Simulation summary

[revTPSS] YCo₃B₂ (space group P6/mmm, #191): cell volume per atom = 10.6 A^3/atom; vs observed: volume 11.11 Å³/atom (diffraction)
[PBE0] HgSO₄ (space group Pmn2₁, #31): cell volume per atom = 13.1 A^3/atom; vs observed: volume 12.59 Å³/atom (diffraction)
[r2SCAN+rVV10, at 300 K with vibrations] rock-salt BaS: cell volume per atom = 33.0 A^3/atom; vs observed: volume 32.58 Å³/atom (diffraction)
[PBE+D3] MgB₄ (space group Pnma, #62): cell volume per atom = 8.7 A^3/atom; vs observed: volume 9.04 Å³/atom (diffraction)
[MS2] β-AgI (space group P63mc): cell volume per atom = 34.6 A^3/atom; vs observed: volume 34.03 Å³/atom (diffraction)
[r2SCANh] Ba2EuSbO6 (space group Fm-3m): cell volume per atom = 15.3 A^3/atom; vs observed: volume 15.29 Å³/atom (diffraction)
[r2SCAN] Ba₂TiGe₂O₈ (space group Cmm2, #35): cell volume per atom = 15.8 A^3/atom; vs observed: volume 15.61 Å³/atom (diffraction)
[r2SCANh] FeSi-type PdGa: cell volume per atom = 14.6 A^3/atom; vs observed: volume 14.68 Å³/atom (295 K, diffraction)
[rVV10] BaIrO₃ (space group Pm3̄m, #221): cell volume per atom = 13.6 A^3/atom; vs observed: volume 13.79 Å³/atom (diffraction)
[rev-vdW-DF2] 2H-WSe₂: cell volume per atom = 20.6 A^3/atom; vs observed: volume 20.15 Å³/atom (diffraction)
[PBE] Ca₃Al₂Si₃O₁₂ (space group Ia3̄d, #230): cell volume per atom = 10.7 A^3/atom; vs observed: volume 10.40 Å³/atom (diffraction)
[rev-vdW-DF2] orthorhombic Cu₂CdGeS₄: cell volume per atom = 20.0 A^3/atom; vs observed: volume 19.85 Å³/atom (diffraction)
[r2SCAN] chalcopyrite CuFeS₂: cell volume per atom = 18.0 A^3/atom; vs observed: volume 18.22 Å³/atom (diffraction)
[vdW-DF-cx] half-Heusler YNiSb: cell volume per atom = 20.7 A^3/atom; vs observed: volume 20.96 Å³/atom (diffraction)
[optB88-vdW] L12 PdAu₃ (space group Pm3̄m, #221): cell volume per atom = 17.3 A^3/atom
[BEEF-vdW] ErPdSb (space group F4̄3m, #216): cell volume per atom = 23.9 A^3/atom
[LDA] spinel Er₂CdS₄: cell volume per atom = 23.4 A^3/atom; vs observed: volume 24.42 Å³/atom (diffraction)
[B3LYP] α-GeTe (space group R3m, #160) (remark: it relaxed far from the starting structure): cell volume per atom = 69.3 A^3/atom; vs observed: GeTe (Fm-3m): volume 27.16 Å³/atom (diffraction)
[optB88-vdW] SiS2-type BeCl₂: cell volume per atom = 21.7 A^3/atom; vs observed: volume 22.58 Å³/atom (diffraction)
[vdW-DF-cx] NdScO₃ (space group Pnma, #62): cell volume per atom = 12.8 A^3/atom; vs observed: volume 12.91 Å³/atom (diffraction)
[LDA] ZrPd (space group Cmcm, #63): cell volume per atom = 18.1 A^3/atom
[r2SCAN-L] Cs3As (space group P63cm): cell volume per atom = 47.5 A^3/atom; vs observed: volume 46.77 Å³/atom (293 K, diffraction)
[PBEsol] BiPS₄ (space group Ibca, #73): cell volume per atom = 23.2 A^3/atom; vs observed: volume 24.13 Å³/atom (diffraction)
[PET-OMATPES (a learned potential that was trained on r2SCAN), at its own relaxed structure and not DFT's] ScPd (space group Pm-3m): cell volume per atom = 18.0 A^3/atom; vs observed: volume 17.69 Å³/atom (diffraction)